[DFT-LDA] shandite (Ni3Pb2S2): volume = 16.7 Å^3/atom; vs experiment: volume = 17.51 Å³/atom (diffraction)
[DFT (PBE)] Sb2 Se1 Te2, sheet, strained +4.8% along both in-plane axes: electron affinity = 5.08 eV